Simulation summary

## GaAl₃AsBi₃ (No. 156)
DFT (LDA) results
C33: 110.5 GPa
C44: 22.19 GPa
Poisson's ratio from the Hill-averaged bulk and shear moduli: 0.276
polycrystalline P-wave velocity: 3.740 km s⁻¹
transverse acoustic velocity vT in polycrystalline form: 2.081 km s⁻¹
θD^el: 225.6 K

## GaAl₃PAs₃ (No. 8)
hybrid DFT (HSE06) results
calculated bandgap energy: 2.11 eV

## AuSn₂ (No. 58)
BEEF-vdW results
remark: doubtful: it relaxed to a cell whose proportions differ from the given one's by over 8%; without LO-TO splitting
top zone-centre optical mode: 144 1/cm

## YAg₂Si₂ (No. 69)
BEEF-vdW results
DOS within ~0.4 eV of EF: 0.237 states/eV per atom

## ZnAlAsSe (No. 160), under biaxial strain of -0.5% in the (0001) plane
BEEF-vdW results
calculated minimum direct energy gap: 1.326 eV

## BaSr₅Ni₂O₈ (No. 5)
SOGGA results
V/N: 15.5 Å^3/atom

## VRu₂Zn (No. 123), pressurized to 12 GPa
DFT (r2SCAN) results
DOS within ~0.2 eV of EF: 0.602 states/eV per atom
Fermi velocity averaged over the Fermi surface: 3.874 10⁵ m/s

## Zn₇S₂Se₂Te₃ (No. 12)
DFT (PBEsol) results
DOS within ~0.4 eV of EF: 0.220 states/eV per atom

## zinc blende mercury selenide (No. 216)
DFT (PBEsol) results
V/N: 29.0 Å^3/atom
expt.: volume 28.15 Å³/atom (diffraction)

## A15 V₃Pt (No. 223), -1.5% strain applied along the [110] axis
CHGNet 0.3.0 (machine-learned potential) results
V/N: 13.9 Å^3/atom
expt.: unstrained V3Pt (Pm-3n): volume 13.95 Å³/atom (diffraction)

## CrB-type zirconium monosilicide, +1.2% strain applied along the [010] axis
DFT (PBEsol) results
lowest zone-center optical phonon frequency (negative if imaginary): 159.9 1/cm

## Ta₂Nb₃HfC₆ (No. 156), at the lattice parameters of Ta₂Nb₃VC₆
optB88-vdW results
DOS within ~0.4 eV of EF: 0.312 states/eV per atom

## YSc₂Au₃ (No. 123)
DFT (r2SCAN) results
V/N: 20.5 Å^3/atom

## InAlSe₂ (No. 15)
DFT (r2SCAN) results
transverse acoustic velocity vT in polycrystalline form: 1.584 km s⁻¹
θD^el: 173.9 K

## CsNdS2 (P63/mmc), +3% biaxial strain in the (0001) plane
DFT (PBEsol) results
cell parameter a: 4.285 angstrom
c-axis length: 15.48 angstrom
theoretical density: 4.606 g/cm^3
average distance from each atom to its closest neighbor: 3.006 angstrom
smallest first-neighbour distance of sulfur: 2.843 angstrom
maximum first-shell S–neighbour separation r_max: 2.843 angstrom
expt.: unstrained CsNdS2 (P63/mmc): a = 4.205 Å

## CaMg2Se3 (Immm)
DFT (r2SCAN) results
cell parameter a: 3.962 angstrom
cell length b: 5.699 angstrom
c-axis length: 11.92 angstrom
theoretical density: 4.018 g/cm^3
average distance from each atom to its closest neighbor: 2.746 angstrom

## Mo₄InC₂As (No. 187), at the lattice parameters of V₄InC₂As
DFT (r2SCAN) results
DOS within ~0.2 eV of EF: 0.518 states/eV per atom

## SnGeSi₄ (No. 156), pressurized to 2 GPa
TM results
V/N: 21.8 Å^3/atom

## boron subphosphide (B₆P) (No. 166), pressurized to 10 GPa
DFT (LDA) results
V/N: 8.2 Å^3/atom

## Hf₃ZrN (No. 221)
vdW-DF3-opt1 results
bulk modulus B0: 155 GPa

## V₃Mn₂Fe (No. 123)
DFT (PBEsol) results
cell parameter a: 2.838 angstrom
c-axis length: 8.486 angstrom
theoretical density: 7.739 g/cm^3
average distance from each atom to its closest neighbor: 2.447 angstrom

## BaMg₃O₄ (No. 65)
MACE-MPA-0 (machine-learned potential) results
ΔHf: -2.38 eV atom⁻¹

## MnNi7 (Fm-3m), -0.75% biaxial strain in the (001) plane
DFT (PBEsol) results
remark: without LO-TO splitting
top zone-centre optical mode: 316 1/cm

## Rb₃RhH₆ (No. 225)
PET-OMat-S (machine-learned potential) results
bulk modulus B0: 21 GPa

## Cu₂CdGeSeTe₃ (No. 8), under biaxial strain of -0.75% in the (001) plane
DFT (r2SCAN) results
V/N: 27.0 Å^3/atom

## Li₆SbAs (No. 123), superlattice, 1/1 stacking
DFT (r2SCAN) results
conduction-band effective mass: 0.37 m_e

## NbWSe₂Te₂ (No. 156)
rVV10 results
V/N: 24.7 Å^3/atom

## Na₂CdSnTe₄ (No. 82)
hybrid DFT (HSE06) results
calculated bandgap energy: 1.97 eV

## ScAuO₂ (No. 166), under biaxial strain of +3% in the (0001) plane, other dimensions fixed
DFT (PBEsol) results
calculated minimum direct energy gap: 1.985 eV

## SrCa₅O₆ (No. 12)
PET-OMat-S (machine-learned potential) results
V/N: 14.8 Å^3/atom

## Sr₂IrH₅ (No. 107)
vdW-DF-C09 results
V/N: 13.4 Å^3/atom

## Li₂LaAlO₄ (No. 121), under biaxial strain of +2.4% in the (110) plane, other dimensions fixed
DFT (PBEsol) results
static k value: 17.1